Simulation summary

According to vdW-DF2, C4H10N4Se2 (P-1) (at 4 GPa) has a conduction-band effective mass of 2.26 m_0.
According to MACE-MPA-0 (machine-learned potential), Y3Ni2MnAl3 (P-62m) (-2.25% biaxial strain in the (0001) plane, other dimensions held) has an E_strain of 10.34 meV/atom and a ⟨σ_∥⟩ (tension positive) of -4.043 GPa.
According to MACE-MPA-0 (machine-learned potential), Hf2CrZn (P4/mmm, no. 123) has a bulk elastic modulus of 105 GPa.
At the r²SCAN level, RhPdAs (P4/nmm, no. 129) shows a lattice constant a of 3.887 angstrom, a c of 6.171 angstrom, a crystal density of 10.13 g/cc, a mean nearest-neighbour (NN) spacing of 2.413 angstrom, a shortest Pd nearest-neighbour distance of 2.397 angstrom and a maximum first-shell bond length around palladium of 2.397 angstrom.
At the MGGAC level, Na2UF8 (I4/mmm, no. 139) shows a directionally averaged hole effective mass (harmonic mean) of 4.527 m_0.
At the LDA level, MgRuO4 (I41/amd, no. 141) shows a calculated band gap of 0.0 eV.
According to r²SCAN, Rh2Pt7 (Fmmm, no. 69) has a DOS within ~0.2 eV of E_F of 1.857 states/eV per atom.
According to PET-OMat-S (machine-learned potential), Cd2Mg4Se3Te3 (P3m1, no. 156) has an elastic stiffness constant C44 of 12.03 GPa, a Poisson's ratio (Voigt–Reuss–Hill average) of 0.340, a longitudinal acoustic velocity (polycrystalline average) of 3.711 km s⁻¹, a polycrystalline transverse sound velocity of 1.827 km s⁻¹ and a Debye temperature from elastic constants of 193.6 K.
According to SOGGA, TaCu5 (C2/m, no. 12) has an enthalpy of formation of 0.1 eV per atom.
According to HSE, Ag3SnF7 (R3m, no. 160) has a calculated band gap of 2.6 eV.
At the AM05 level, Hf4FeCuP2 (Pm, no. 6) (+3% strain along [001], no Poisson relaxation) shows a DOS within ~0.2 eV of E_F of 0.633 states/eV per atom.
According to SCAN+rVV10, ordered Sn0.5Si0.5O2 (P312, no. 149) (under biaxial strain of +3% in the (0001) plane) has a conduction-band effective mass of 0.63 m_0.
According to r²SCAN, Pb4SnS2Se3 (R-3m, no. 166) (under biaxial strain of +1% in the (0001) plane) has an out-of-plane strain normal to (0001) of -1.037 %.
According to BEEF-vdW, TaNbSi3C5 (P3m1) (+2% uniaxial strain along [1-100], other dimensions held) has a DOS within ~0.2 eV of E_F of 0.345 states/eV per atom, an E_strain of 5.545 meV/atom and a uniaxial stress (+ tensile, − compressive) of 7.457 GPa.
According to AK13, K5AgO2Po (P4/mmm, no. 123) has a calculated E_g (direct) of 3.602 eV.
According to GGA-PBEsol, LaPtSi2 (Cmcm, no. 63) has a DOS within ~0.2 eV of E_F of 0.364 states/eV per atom.
At the r²SCAN level, TaS3 (Cmcm, no. 63) (remark: doubtful: it includes the strain energy of another functional's geometry) shows an enthalpy of formation of -0.9 eV per atom.
According to HSE, Ge2TeS3 (C2) (+1% uniaxial strain along [010], other dimensions held) has an E_onset (α = 10 μm⁻¹) of 3.197 eV, an optical reflectivity at a wavelength of 589 nm of 19.55 %, a refractive index n (λ = 589 nm) of 2.585, a k at 589 nm of 0.000, a refractive index n (λ = 193 nm) of 2.038 and a k at 193 nm of 1.733.
At the r²SCAN level, HfWN2 (P-6) (-0.8% biaxial strain in the (10-10) plane) shows a volume per atom of 11 Å³/atom.
According to GGA-PBEsol, IrCu11 (P-62m, no. 189) (under biaxial strain of +1.5% in the (11-20) plane) has a DOS within ~0.4 eV of E_F of 0.434 states/eV per atom, an E_strain of 3.476 meV/atom and a ⟨σ_∥⟩ (tension positive) of 3.505 GPa.
According to vdW-DF2, Cs2VCl5Br (I4mm, no. 107) has a spin polarisation of the electronic states near the Fermi level of 100 % and a maximum local spin moment of 1.052 μ_B.
At the Stillinger-Weber (force field) level, Hg4SSe2Te (R3m, no. 160) (under biaxial strain of +0.75% in the (10-10) plane) shows an E_strain of 0.730 meV/atom and a ⟨σ_∥⟩ (tension positive) of 0.544 GPa.
At the r²SCAN level, W4Ru2CoCu (Amm2, no. 38) (+1% strain applied along the [001] axis) shows a lattice constant a of 2.740 angstrom, a b of 5.379 angstrom, a c of 15.39 angstrom, a crystal density of 15.52 g/cc, a mean nearest-neighbour (NN) spacing of 2.674 angstrom and a shortest Ru nearest-neighbour distance of 2.690 angstrom.
At the HISS level, Nb4Au3 (P6/mmm, no. 191) shows a calculated band gap of 0.0 eV.
According to LDA, Ta2MoS4Se2 (P-6m2, no. 187) has a volume per atom of 19 Å³/atom.
At the GFN1-xTB (tight binding) level, Sn6Ge5C (P3m1, no. 156) shows a volume per atom of 25 Å³/atom.
According to r²SCAN, Fe2B (I4/mcm) (spins parallel) has a DOS within ~0.4 eV of E_F of 0.468 states/eV per atom, a spin polarisation of the electronic states near the Fermi level of -42.33 % and a maximum local spin moment of 2.451 μ_B. Experiment gives Fe2B (tetragonal CuAl2-type, I4/mcm) an ordered moment of 1.9 μB (for Fe).
At the GGA-PBEsol level, MoNi9Sb2 (P4/mmm, no. 123) shows a volume per atom of 12 Å³/atom.
According to GGA-PBEsol, GaAlBSb3 (Cm, no. 8) (P1 ordering, 57% unlike pairs) has a volume per atom of 25 Å³/atom.
According to HSE, NbMoCr3C2 (Cm) (-2% uniaxial strain along [001]) (remark: doubtful: the average over energy may be far from the value at the Fermi level itself, and can even change the other way) has a DOS within ~0.2 eV of E_F of 0.396 states/eV per atom.
At the r2SCAN+D3(BJ) level, Pd3TaTeSe7 (Pm, no. 6) (+2.4% strain applied along the [001] axis) (remark: doubtful) shows a maximum first-shell bond length around palladium of 3.260 angstrom.
According to PBE0-1/3, Cu4InGaAl2S8 (Amm2, no. 38) (+2% strain applied along the [100] axis) has a calculated band gap of 3.2 eV.